First-principles data

According to GGA-PBE, Al2LaLuO6 in No. 123 (pressurized to 6 GPa) has a V/N of 10.2 Å³/atom. According to GGA-PBEsol, CIn2Te in No. 160 has a V/N of 24.4 Å³/atom. At the GGA-PBE level, beta-NaS in P63/mmc (+1% biaxial strain in the (0001) plane) shows a V/N of 23.1 Å³/atom. Experimentally, unstrained NaS (R-3m) has a volume of 26.23 Å³/atom (diffraction). According to MACE-MPA-0 (machine-learned potential), AlGa4InP6 in No. 146 has a V/N of 21.9 Å³/atom.